crystal; symmetry; case; experiment; functional; remark; result
ordered Zr0.5Ti0.5O2; I-4m2, No. 119; -; Zr0.5Ti0.5O2 (alloy, Pbcn): band gap 3.65 eV (diffuse reflectance at room temperature); HSE06; -; calculated VBM–CBM gap 3.72 eV
Mn6O; P-31m, No. 162; ε_[11-20] = -2.25%, uniaxial; -; r²SCAN; -; mean atomic volume 9.9 Å³/atom
4H-Ag; -; -; -; HSE12s; -; "average DOS within approximately ±0.2 eV of the Fermi level 0.243 states/eV per atom; avg. Fermi velocity vF 15.62 10⁵ m/s"
HgSc4P4Te; R3m, No. 160; -; -; MACE-MPA-0 (machine-learned potential); without LO-TO splitting; highest optical phonon frequency at Γ 335 cm-1
Fe9Al2Pt; P-3m1, No. 164; in the Fe9Al2In lattice; -; GGA-PBEsol; -; bulk modulus B 159 GPa
Ni3Cu2Ga; Cmmm, No. 65; -; -; r²SCAN; -; maximum first-shell Ga–neighbour separation r_max 2.613 Å
PdCuAsO; P4/nmm, No. 129; (001)-plane biaxial strain: +0.75%; -; r²SCAN; -; "average DOS within approximately ±0.2 eV of the Fermi level 0.528 states/eV per atom; ΔE vs. the undeformed cell 1.012 meV atom⁻¹; average in-plane stress (σxx + σyy)/2 (tensile > 0) 1.538 GPa"
Al2Mo5; C2/m, No. 12; -; -; GGA-PBEsol; -; wavenumber of the lowest-lying optical phonon at the Brillouin zone centre (negative if imaginary) 123.8 cm-1
FeCSi; C2/m, No. 12; in the ferromagnetic phase; -; r²SCAN; -; formation energy from the elements 0.38 eV per atom
Ag3PS4; I-42m, No. 121; -; Ag3PS4 (Pmn21): band gap 2.43 eV (powder, diffuse reflectance); HSE06; -; calculated VBM–CBM gap 2.21 eV
CrC; Fm-3m, No. 225; -; -; LDA; -; magnetic moment per atom 0.27 μB/atom
CrMoFe2As4; Pm; -; -; HSE06; -; "average DOS within approximately ±0.2 eV of the Fermi level 0.182 states/eV per atom; near-EF spin polarization 55.12 %; largest on-site spin moment 3.292 Bohr magnetons"
Mo5Al2C2N; R-3m, No. 166; -; -; GGA-PBEsol; -; mean atomic volume 12.5 Å³/atom
BeCdSi2As4; I-4, No. 82; -; -; HSE06; -; calculated VBM–CBM gap 1.83 eV
Cd6S2SeTe3; Cm; -1% biaxial strain in the (001) plane; -; GGA-PBEsol; -; mean atomic volume 29.6 Å³/atom
VCrGaC; P63mc, No. 186; -; -; PBEsol+DMFT; -; "maximum PM-phase persistent d-shell moment 0.329 Bohr magnetons; instantaneous d-shell moment (maximum over sites) 1.955 Bohr magnetons; quasiparticle mass enhancement 1.272"
Hf3Ti2C2N3; R3m, No. 160; -; -; GGA-PBEsol; -; calculated VBM–CBM gap 0.00 eV
VO2; Cmcm, No. 63; -; -; GGA-PBEsol; -; magnetic moment per atom 0.33 μB/atom
PbZnS2; P4/mmm, No. 123; -; -; MACE-MPA-0 (machine-learned potential); -; wavenumber of the lowest-lying optical phonon at the Brillouin zone centre (negative if imaginary) -145.2 cm-1
scheelite LuVO4; -; (001)-plane biaxial strain: +0.8%; unstrained LuVO4 (I41/amd): volume 12.80 Å³/atom (298 K, diffraction); GGA-PBEsol; -; mean atomic volume 11.3 Å³/atom
Ta2PdSb3; P-4m2; -; -; LDA; -; mean atomic volume 19.4 Å³/atom
C3NH5I; -; 2D sheet, in the C3NH5Br lattice; -; HSEsol; -; ionisation energy 7.14 eV
IrCo2; P-3m1, No. 164; (0001)-plane biaxial strain: +0.8%; -; GGA-PBEsol; -; "average DOS within approximately ±0.4 eV of the Fermi level 1.243 states/eV per atom; largest on-site spin moment 1.636 Bohr magnetons; ΔE vs. the undeformed cell 2.836 meV atom⁻¹; average in-plane stress (σxx + σyy)/2 (tensile > 0) 4.983 GPa"
LaScOS2; P4/nmm, No. 129; -; -; MACE-MPA-0 (machine-learned potential); -; formation energy from the elements -2.52 eV per atom
baddeleyite-type TaNO; -; under 15 GPa pressure; TaNO (P21/c) at ambient pressure: volume 10.66 Å³/atom (diffraction); GGA-PBEsol; -; mean atomic volume 10.1 Å³/atom
CsYCdCl6; P312; -; -; HSE06; -; "calculated density 2.822 g cm⁻³; mean nearest-neighbor separation 2.744 Å; a-axis length 6.944 Å; lattice parameter c 7.708 Å; mean Y-site bond distance (CN = 6) 2.646 Å"
V3TeSe; Cmcm, No. 63; -; -; r2SCAN+D3(BJ); doubtful; average DOS within approximately ±0.2 eV of the Fermi level 0.776 states/eV per atom
W2RuCo3; R-3m, No. 166; -; -; TM; doubtful: it includes the strain energy of another functional's geometry; formation energy from the elements 0.09 eV per atom
C16H11ClO; P1, No. 1; ε_[010] = +2.25%, uniaxial; -; HSE06+D3(BJ); -; "calculated lowest direct band-gap energy E_dir 3.097 eV; hole eff. mass (directional harmonic avg.) 3.042 mₑ"
MoRh3Al2; P4/mmm, No. 123; ε_[001] = -0.75%, uniaxial; -; GGA-PBEsol; -; "ΔE vs. the undeformed cell 0.569 meV atom⁻¹; uniaxial normal stress (compression negative) -1.918 GPa"
Cd5Zn2Se7; R3m, No. 160; -; -; SevenNet-0 (machine-learned potential); -; bulk modulus B 47 GPa
Y3PdCd2; P4/mmm, No. 123; -; -; MS-PBEl; doubtful: it includes the strain energy of another functional's geometry; formation energy from the elements -0.59 eV per atom